In the lab, unstrained MoTe2 (P63/mmc) shows a volume of 24.96 Å³/atom (diffraction). According to rev-vdW-DF2, 2H-MoTe2 (P6_3/mmc, hexagonal) ((0001)-plane biaxial strain: -2%) has a mean atomic volume of 24.6 Å^3/atom.
According to DFT-LDA, AlGaCu2O4 (P-3m1, trigonal) (+1% uniaxial deformation along [11-20]) has a mean atomic volume of 10.2 Å^3/atom.
At the DFT-LDA level, trigonal Ge2Sb2Te5 (external pressure of 1.5 GPa) shows a mean atomic volume of 27.3 Å^3/atom.
At the DFT-LDA level, SnGeO4 (Cmmm, orthorhombic) shows a mean atomic volume of 10.4 Å^3/atom.
At the PET-MAD-S 1.6 (machine-learned potential) level, Nb2AsP (Imm2, orthorhombic) shows a mean atomic volume of 16.8 Å^3/atom.
According to DFT (PBEsol), Pb2TiZrO6 (P4/mmm) has a mean atomic volume of 13.1 Å^3/atom.
According to DFT (PBEsol), BiLiO3 (R-3c, rhombohedral) has a mean atomic volume of 12.0 Å^3/atom.
At the DFT (PBEsol) level, YCaPS (P4/mmm, tetragonal) shows a mean atomic volume of 22.2 Å^3/atom.
According to DFT (PBEsol), Ti3Zr2N5 (R-3m, rhombohedral) ((0001)-plane biaxial strain: -1.5%) has a mean atomic volume of 10.1 Å^3/atom.
At the DFT (PBE) level, La4Zr3O12 (R-3) shows a mean atomic volume of 14.1 Å^3/atom.
According to SevenNet-0 (machine-learned potential), Nb2Hf3N5 (R-3m, rhombohedral) has a mean atomic volume of 11.5 Å^3/atom.
At the DFT (PBEsol) level, CdBaF4 (R-3m, rhombohedral) shows a mean atomic volume of 16.2 Å^3/atom.